Computed values

HSE run on Dy(IO3)3 (space group P2_1/c, #14) (remark: 4f levels left out) finished: computed Eg (direct) = 5.09 eV, computed electronic band gap Eg with SOC included = 4.97 eV, computed minimum direct band gap with spin-orbit coupling = 5.00 eV
HSE run on GaSBr (space group Pca2_1, #29) finished: computed Eg (direct) = 3.87 eV, computed electronic band gap Eg with SOC included = 3.75 eV, computed minimum direct band gap with spin-orbit coupling = 3.75 eV
HSE run on C16H22O14P4Pr2 (space group P-1) (remark: 4f levels left out) finished: computed Eg (direct) = 4.70 eV
HSE run on YGaS3 (space group Ama2, #40) finished: computed Eg (direct) = 2.84 eV, computed electronic band gap Eg with SOC included = 2.83 eV
r2SCAN+rVV10 run on Sr3Sc2Bi4 (space group C2/m, #12) finished: computed Eg (direct) = 0.70 eV, computed electronic band gap Eg with SOC included = 0.23 eV
HSE run on Pa6UN12 (space group R-3) finished: computed Eg (direct) = 2.77 eV, computed electronic band gap Eg with SOC included = 2.62 eV, computed minimum direct band gap with spin-orbit coupling = 2.62 eV
HSE run on Ba3Pb2MgO6 (space group P-3m1) finished: computed Eg (direct) = 3.26 eV, computed electronic band gap Eg with SOC included = 2.87 eV, computed minimum direct band gap with spin-orbit coupling = 3.11 eV
HSE run on Mn2FeSnO6 (space group P1, #1) finished: computed Eg (direct) = 1.89 eV, computed electronic band gap Eg with SOC included = 1.73 eV
r2SCAN+rVV10 run on BiCdCl (space group Cm, #8) finished: computed Eg (direct) = 0.87 eV, computed electronic band gap Eg with SOC included = 0.16 eV
r²SCAN run on Pb3Cu3(PO4)4 (space group C2/c, #15) finished: computed Eg (direct) = 1.33 eV, computed electronic band gap Eg with SOC included = 1.26 eV
r²SCAN run on spinel Ag2MoO4 finished: computed Eg (direct) = 2.42 eV; vs experiment: optical gap = 3.38 eV (the highest of five samples, the lowest being 3.30 eV, at an unstated temperature, by diffuse reflectance, on a powder)
HSE run on K2MoOCl5 (space group Pnma, #62) finished: computed Eg (direct) = 3.08 eV
r2SCAN+U run on RbMgPuBr6 (space group P-31c, #163) finished: computed Eg (direct) = 1.97 eV, computed electronic band gap Eg with SOC included = 1.84 eV
HSE run on K2MnV2O7 (space group P-42_1m, #113) finished: computed Eg (direct) = 3.47 eV
HSE run on CsCoBr4 (space group I4_122, #98) finished: computed Eg (direct) = 2.30 eV
HSE run on SrCa2(PO4)2 (space group R-3m, #166) finished: computed Eg (direct) = 7.45 eV, computed electronic band gap Eg with SOC included = 7.44 eV
HSE run on BaMnFeF7 (space group P2_1/c, #14) finished: computed Eg (direct) = 2.87 eV
r2SCAN+rVV10 run on Rb2TiVS4 (space group Fddd, #70) finished: computed Eg (direct) = 0.53 eV
r²SCAN run on Mg2VO3(PO4) (space group Cm, #8) finished: computed Eg (direct) = 3.41 eV
GW (G0W0 from HSE06) run on ordered Hg0.75Cd0.25Te (space group P-43m, #215) finished: computed Eg (direct) = 0.43 eV, quasi-particle pole strength at the valence band top = 0.74, quasiparticle renormalization factor Z at the CBM = 0.76
HSE run on Ba6Mo3O14 (space group P3, #143) finished: computed Eg (direct) = 1.40 eV
HSE run on K3DyY2O6 (space group C2/m, #12) (remark: 4f levels left out) finished: computed Eg (direct) = 5.69 eV
HSE run on Co(VO)2(PO4)2 (space group P2_1/c, #14) finished: computed Eg (direct) = 3.40 eV
HSE run on Dy3CoGaSe7 (space group P6_3, #173) (remark: 4f levels left out) finished: computed Eg (direct) = 2.30 eV
HSE run on Sr2SnBiP (space group P2_1/m, #11) finished: computed Eg (direct) = 0.96 eV, computed electronic band gap Eg with SOC included = 0.39 eV, computed minimum direct band gap with spin-orbit coupling = 0.79 eV
HSE run on SrTiGeO5 (space group P2_1/c, #14) finished: computed Eg (direct) = 4.71 eV, computed electronic band gap Eg with SOC included = 4.58 eV
HSE run on ordered MoTe1.5Se0.5 (space group P-6m2, #187) finished: computed Eg (direct) = 0.52 eV, computed electronic band gap Eg with SOC included = 0.38 eV, computed minimum direct band gap with spin-orbit coupling = 0.38 eV
GW (G0W0 from r2SCAN) run on ZrMo2O8 (space group C2/c, #15) finished: computed Eg (direct) = 4.88 eV, quasi-particle pole strength at the valence band top = 0.75, quasiparticle renormalization factor Z at the CBM = 0.78, computed electronic band gap Eg with SOC included = 4.76 eV, computed minimum direct band gap with spin-orbit coupling = 4.88 eV
HSE run on C11H7BF9N3 (space group P2_1, #4) finished: computed Eg (direct) = 5.10 eV, computed electronic band gap Eg with SOC included = 5.10 eV
HSE run on CsMgRhCl6 (space group P312, #149) finished: computed Eg (direct) = 3.66 eV, computed electronic band gap Eg with SOC included = 3.60 eV
HSE run on Na3Er(PO4)2 (space group C2/m, #12) (remark: 4f levels left out) finished: computed Eg (direct) = 6.70 eV
HSE run on BaCdSbI (space group R-3m) finished: computed Eg (direct) = 0.74 eV, computed electronic band gap Eg with SOC included = 0.52 eV, computed minimum direct band gap with spin-orbit coupling = 0.52 eV